Formula & Space group & Method & Cell volume per atom [Å3/atom] & observed \\
\hline
beryllium diphosphide & C2/c & PBEsol & 15.5 & - \\
Ti6CuTeSe & P-6 & PBEsol & 16.2 & - \\
Hf2Zr2Ta3NbSn4 & C2 & PBEsol & 20.5 & - \\
La3N2S & P-3m1 & r²SCAN & 20.8 & - \\
Pb2Si3Ge5 & Imm2 & r²SCAN & 24.9 & - \\
strontium nickelate & P63mc & r²SCAN & 12.0 & - \\
TiVW & P4/nmm & PBEsol & 14.9 & - \\
IrBiP & P21/c & r²SCAN & 19.9 & - \\
Co2Pt7 & Fmmm & PBEsol & 14.2 & - \\
FeTa2O6 & C2/m & r²SCAN & 12.4 & FeTa2O6 (P42/mnm): volume 11.58 Å³/atom (diffraction) \\
SrZn2F6 & P-31m & PBEsol & 14.1 & - \\
ZrAgIn2 & P4/mmm & PBEsol & 20.2 & - \\
Sc2Ni4Pt4ZnAu & Pmm2 & PBEsol & 14.5 & - \\
FeNiMn12Pd2 & Amm2 & MACE-MPA-0 (machine-learned potential) & 11.9 & - \\
ordered CsMg0.5Zn0.5TlF4 & Amm2 & SevenNet-l3i5+D3(BJ) (machine-learned potential) & 18.3 & - \\
IrNi4 & I4/m & PBEsol & 11.1 & - \\